First-principles data

Ba3Se2S in P-3m1 | r2SCAN and r2SCAN+rVV10 | electronic dielectric constant: 4.68 | ionic dielectric constant: 7.48 | optical index n: 2.16 | double refraction: 0.002 | electronic zero-frequency reflectivity R(0): 0.135 | α_e: 27.5 Å³ per formula unit
YF3 in Cmcm | DFT-r2SCAN | electronic dielectric constant: 2.57 | ionic dielectric constant: 6.95 | optical index n: 1.60 | double refraction: 0.071 | electronic zero-frequency reflectivity R(0): 0.054 | α_e: 3.92 Å³ per formula unit [experiment: YF3 (Pnma): electronic permittivity = 2.397 (along b, 295 K, polarized infrared reflectance), refractive index = 1.46 (at 2500 nm)]
LaYO2CN2 in No. 156 | DFT-HSE06 | electronic dielectric constant: 3.71 | optical index n: 1.93 | double refraction: 0.285 | electronic zero-frequency reflectivity R(0): 0.100 | α_e: 12.1 Å³ per formula unit
SrHgO2 in R-3m | DFT-r2SCAN | electronic dielectric constant: 3.55 | ionic dielectric constant: 3.32 | optical index n: 1.88 | double refraction: 0.274 | electronic zero-frequency reflectivity R(0): 0.094 | α_e: 8.86 Å³ per formula unit
lithium tantalate in No. 62 | DFT-r2SCAN (remark: has imaginary modes) | electronic dielectric constant: 4.56 | optical index n: 2.14 | double refraction: 0.451 | electronic zero-frequency reflectivity R(0): 0.131 | α_e: 6.57 Å³ per formula unit | highest LO frequency of the IR-active modes: 897 cm^-1 [experiment: LiTaO3 (R3c): electronic permittivity = 4.527 (single crystal, along c, 300 K, polarized infrared reflectivity), refractive index = 2.176 (single crystal, n0), size of the birefringence = 0.002 (stoichiometric, negative sign)]
alpha-lanthanum metaborate | DFT-HSE06 | electronic dielectric constant: 3.03 | optical index n: 1.74 | double refraction: 0.101 | electronic zero-frequency reflectivity R(0): 0.073 | α_e: 10.2 Å³ per formula unit [experiment: refractive index = 1.662 (monoclinic, single crystal, at 589 nm, least principal value)]
Sc2SrBa2O6 in No. 139 | DFT-r2SCAN | electronic dielectric constant: 3.95 | ionic dielectric constant: 14.0 | optical index n: 1.99 | double refraction: 0.018 | electronic zero-frequency reflectivity R(0): 0.109 | α_e: 20.8 Å³ per formula unit
Ge2SiO6 in No. 15 | DFT-HSE06 | electronic dielectric constant: 2.42 | optical index n: 1.55 | double refraction: 0.037 | electronic zero-frequency reflectivity R(0): 0.047 | α_e: 10.4 Å³ per formula unit
C2H6K3O8P in No. 2 | DFT-HSE06 | electronic dielectric constant: 2.21 | optical index n: 1.49 | double refraction: 0.059 | electronic zero-frequency reflectivity R(0): 0.038 | α_e: 16.2 Å³ per formula unit
C14H14CoN2O8 in No. 2 | r2SCAN+rVV10 and HSE06 | electronic dielectric constant: 3.23 | ionic dielectric constant: 1.47 | optical index n: 1.80 | double refraction: 0.606 | electronic zero-frequency reflectivity R(0): 0.081 | α_e: 34.6 Å³ per formula unit
α-osmium tetraphosphide in No. 14 | DFT-r2SCAN | electronic dielectric constant: 15.1 | ionic dielectric constant: 4.55 | optical index n: 3.88 | double refraction: 0.171 | electronic zero-frequency reflectivity R(0): 0.348 | α_e: 15.3 Å³ per formula unit
InSbS4 in No. 74 | DFT-r2SCAN | electronic dielectric constant: 6.61 | ionic dielectric constant: 6.49 | optical index n: 2.57 | double refraction: 0.266 | electronic zero-frequency reflectivity R(0): 0.193 | α_e: 22.4 Å³ per formula unit
Ca2CuFeO3S in P4/nmm | r2SCAN and PBEsol+U | electronic dielectric constant: 6.62 | ionic dielectric constant: 41.0 | optical index n: 2.57 | double refraction: 0.205 | electronic zero-frequency reflectivity R(0): 0.194 | α_e: 16.8 Å³ per formula unit
Nb2Li16ON8 in No. 148 | DFT-r2SCAN | electronic dielectric constant: 4.44 | ionic dielectric constant: 5.38 | optical index n: 2.11 | double refraction: 0.017 | electronic zero-frequency reflectivity R(0): 0.127 | α_e: 32.9 Å³ per formula unit
CeRbS2 in No. 166 | DFT-HSE06 | electronic dielectric constant: 4.27 | optical index n: 2.07 | double refraction: 0.216 | electronic zero-frequency reflectivity R(0): 0.121 | α_e: 14.7 Å³ per formula unit
zinc orthoarsenite in No. 55 | DFT-r2SCAN | electronic dielectric constant: 3.23 | ionic dielectric constant: 3.47 | optical index n: 1.80 | double refraction: 0.066 | electronic zero-frequency reflectivity R(0): 0.081 | α_e: 17.6 Å³ per formula unit [experiment: refractive index = 1.79 (reinerite, at 589 nm, middle principal value)]
MgHfO3 in R3c | DFT-HSE06 | electronic dielectric constant: 3.67 | optical index n: 1.91 | double refraction: 0.024 | electronic zero-frequency reflectivity R(0): 0.098 | α_e: 6.38 Å³ per formula unit
magnesium molybdate in No. 63 | DFT-r2SCAN | electronic dielectric constant: 3.23 | ionic dielectric constant: 3.65 | optical index n: 1.80 | double refraction: 0.039 | electronic zero-frequency reflectivity R(0): 0.081 | α_e: 8.00 Å³ per formula unit [experiment: MgMoO4 (C2/m): refractive index = 1.83 (powder, at 589 nm, middle principal value, grain immersion in white light)]
FeMgGeO4 in No. 74 | r2SCAN+U and HSE06 | electronic dielectric constant: 3.62 | ionic dielectric constant: 5.51 | optical index n: 1.90 | double refraction: 0.027 | electronic zero-frequency reflectivity R(0): 0.097 | α_e: 8.10 Å³ per formula unit
LaSrPS in No. 160 | r2SCAN and r2SCAN+rVV10 | electronic dielectric constant: 7.20 | ionic dielectric constant: 11.6 | optical index n: 2.68 | double refraction: 0.207 | electronic zero-frequency reflectivity R(0): 0.209 | α_e: 17.9 Å³ per formula unit
Mo2Ag6O7ClF3 in No. 156 | DFT-HSE06 | electronic dielectric constant: 4.06 | optical index n: 2.02 | double refraction: 0.047 | electronic zero-frequency reflectivity R(0): 0.113 | α_e: 34.2 Å³ per formula unit
TlSbP2Se6 in No. 4 | r2SCAN and r2SCAN+rVV10 | electronic dielectric constant: 8.57 | ionic dielectric constant: 11.0 | optical index n: 2.93 | double refraction: 0.198 | electronic zero-frequency reflectivity R(0): 0.241 | α_e: 46.2 Å³ per formula unit
NH4VO3 in No. 57 | r2SCAN and r2SCAN+rVV10 (remark: has imaginary modes) | electronic dielectric constant: 3.31 | optical index n: 1.82 | double refraction: 0.091 | electronic zero-frequency reflectivity R(0): 0.085 | α_e: 8.38 Å³ per formula unit | highest LO frequency of the IR-active modes: 3428 cm^-1 [experiment: refractive index = 1.828 (at 589 nm, least principal value)]
Cr3InMn2Se8 in No. 166 | r2SCAN and HSE06 | electronic dielectric constant: 8.50 | ionic dielectric constant: 3.24 | optical index n: 2.92 | double refraction: 0.075 | electronic zero-frequency reflectivity R(0): 0.239 | α_e: 53.9 Å³ per formula unit